First-principles data

| Formula | Symmetry | expt. | Method | Result |
|---|---|---|---|---|
| cubic manganese monoarsenide | #225 | MnAs (Pnma): volume = 16.73 Å³/atom (diffraction) | r2SCAN | volume 17.9 Å³/atom |
| triclinic P3N3Br4Cl4 | #1 | - | r²SCAN+D4 | formation energy -0.52 eV/atom |
| rhombohedral Ti7C4O6 | #166 | - | r²SCAN+rVV10 | net magnetic moment 0.00 μB/atom |
| rhombohedral CrFe3O6 | #155 | - | r²SCAN+U | largest atomic moment 3.92 μB; magnetisation 0.00 T; lead of parallel spins over the best other order -172 meV per magnetic atom |
| elpasolite VKCs2F6 | - | - | PBE | formation energy -2.90 eV/atom |
| orthorhombic thallium(I) nitrite | #38 | TlNO2 (Pm-3m): density = 5.7 g/cm³ (298 K) | HSE06+D3 | computed least direct gap 3.58 eV; density 5.60 g/cm³; energy above competing phases 115 meV/atom |
| NaCl-type PaAs | - | - | r2SCAN | volume 24.2 Å³/atom |
| orthorhombic Co2Ta3Si3 | #63 | - | PBE | density 11.16 g/cm³; energy above competing phases 26 meV/atom; cohesive energy 6.67 eV/atom; states at Fermi level 0.61 per eV per atom |
| orthorhombic FeCrAs | #62 | - | r2SCAN | formation energy -0.16 eV/atom |
| tetragonal iron tetrapolyvanadate | #123 | - | r²SCAN+U | formation energy -2.10 eV/atom |
| tetragonal manganese dibromide | #137 | MnBr2 (hexagonal, P-3m1): formation enthalpy = -384.9 kJ/mol (298 K) | r²SCAN+U+rVV10 | formation energy -1.17 eV/atom |
| hexagonal AlTlRbF5 | #187 | - | r2SCAN | density 4.80 g/cm³; energy above competing phases 38 meV/atom; cohesive energy 4.53 eV/atom |
| Rb3Au3Bi2 | R-3m | - | r2SCAN | net magnetic moment 0.00 μB/atom |
| hexagonal Ir2Co2Fe | #194 | - | r2SCAN | density 14.69 g/cm³; cohesive energy 5.68 eV/atom; states at Fermi level 0.688 per eV per atom |
| K2MgNiF6 | P4/mmm | - | r²SCAN+rVV10 | volume 12.6 Å³/atom |
| SrNi12Si6 | R-3m | - | PBE | density 6.38 g/cm³; energy above competing phases 65 meV/atom; cohesive energy 5.00 eV/atom; states at Fermi level 0.57 per eV per atom |
| monoclinic CuNaF4 | #12 | - | r2SCAN | density 3.59 g/cm³; energy above competing phases 40 meV/atom; cohesive energy 3.52 eV/atom |
| RbSnI3 | Pnma | volume = 41.84 Å³/atom (diffraction) | PBE | volume 44.9 Å³/atom |
| Ba2TiReO6 | P63/mmc | - | r2SCAN | net magnetic moment 0.00 μB/atom |
| triclinic LiNa7Ge2O8 | #2 | - | r2SCAN | density 3.15 g/cm³; energy above competing phases 8 meV/atom; cohesive energy 4.10 eV/atom |
| orthorhombic AlNi2Gd2 | #71 | - | r2SCAN | volume 18.9 Å³/atom |
| monoclinic CuCaGe2O6 | #15 | CuCaGe2O6 (P21/c): volume = 11.73 Å³/atom (200 K, diffraction) | r2SCAN | volume 11.9 Å³/atom |
| CaNiF5 | C2/m | - | r²SCAN+U | density 2.94 g/cm³; energy above competing phases 71 meV/atom |
| monoclinic Na2NH5 | #8 | - | r²SCAN+rVV10 | density 1.14 g/cm³; energy above competing phases 60 meV/atom; cohesive energy 2.62 eV/atom |
| CaY2ThTe6 | Pmc21 | - | HSE06 | computed band gap 0.81 eV |
| hexagonal NiZr6Te2 | #189 | - | r2SCAN | bulk modulus 121 GPa |
| orthorhombic MnLiP | #62 | - | r²SCAN+rVV10 | net magnetic moment 0.00 μB/atom |
| rhombohedral TaGaF6 | #148 | - | r²SCAN+U | computed band gap 4.44 eV |
| orthorhombic Cu3Ba2O5 | #44 | - | r2SCAN | largest atomic moment 0.60 μB; magnetisation 0.00 T; lead of parallel spins over the best other order -3 meV per magnetic atom |
| Cu2FeI4 | I-42m | - | r²SCAN+rVV10 | volume 30.4 Å³/atom |
| tetragonal AlGaBaSe4 | #82 | - | HSE06 | computed least direct gap 3.70 eV; density 4.32 g/cm³; energy above competing phases 60 meV/atom |
| CaIn2Sn | P4/mmm | - | r2SCAN | volume 26.1 Å³/atom |